Computed values

With DFT-r2SCAN, we obtain for LaBe2N2 (space group I4/mcm) a volume of 11.9 Å^3/atom.
Calculations on Na₅Fe₃O₈ (space group C2/m, no. 12) (double counting: following, kelvin: 600) with PBEsol+DMFT at 600 K, paramagnetic yield a DMFT band gap in the paramagnetic phase of 0.9 eV, a largest PM-state long-lived site magnetic moment along one axis calculated with DMFT of 4.7 μ_B and a largest DMFT instantaneous local moment m_inst along the spin quantisation axis of 4.69 μ_B.
With DFT-HSE06, we obtain for alpha-PbO2-type germanium oxide a calculated bandgap energy of 4.07 eV. In the lab, GeO2 (rutile, P42/mnm) shows a band gap of 4.68 eV (10 K, optical absorption).
With r²SCAN+rVV10, we obtain for MgSO₄·4H₂O (space group P1, no. 1) a ρ of 2.10 g cm⁻³, an energy above the convex hull of competing phases of 16 meV per atom and an atomisation energy per atom of 4.02 eV/atom. Experiment gives MgSO4(H2O)4 (starkeyite, P21/c) a density of 2.007 g/cm³.
With DFT-r2SCAN, we obtain for lithium metatitanate (space group C2/c, no. 15) a ρ of 3.54 g cm⁻³ and an atomisation energy per atom of 5.59 eV/atom. As measured, Li2TiO3 (β, C2/c) has a density of 3.412 g/cm³ (ceramic, biphasic sample, nominal 50 mol% Li2TiO3 in Li4SiO4, XRD Rietveld refinement).
Calculations on ferrosoferric oxide (space group C2/m, no. 12) with r²SCAN+U yield a maximum local magnetic moment of 3.92 μ_B, a μ0M of 0.77 T and an E(lowest non-FM order) − E(FM) of -96 meV per magnetic atom. Experimentally, Fe3O4 (Fd-3m) has an ordered moment of 3.6 μB (single crystal, for Fe, 298 K, B (octahedral) site, possibly 1.2% Ti, room temperature uncertain) and a saturation magnetisation of 0.599 T.
Calculations on RaMn₂Bi₂ (space group P3̄m1, no. 164) with DFT-r2SCAN yield a volume of 33.6 Å^3/atom.
Calculations on CsIr2GeSi (space group I4mm) with DFT-r2SCAN yield a net magnetization of 0.00 μB per atom.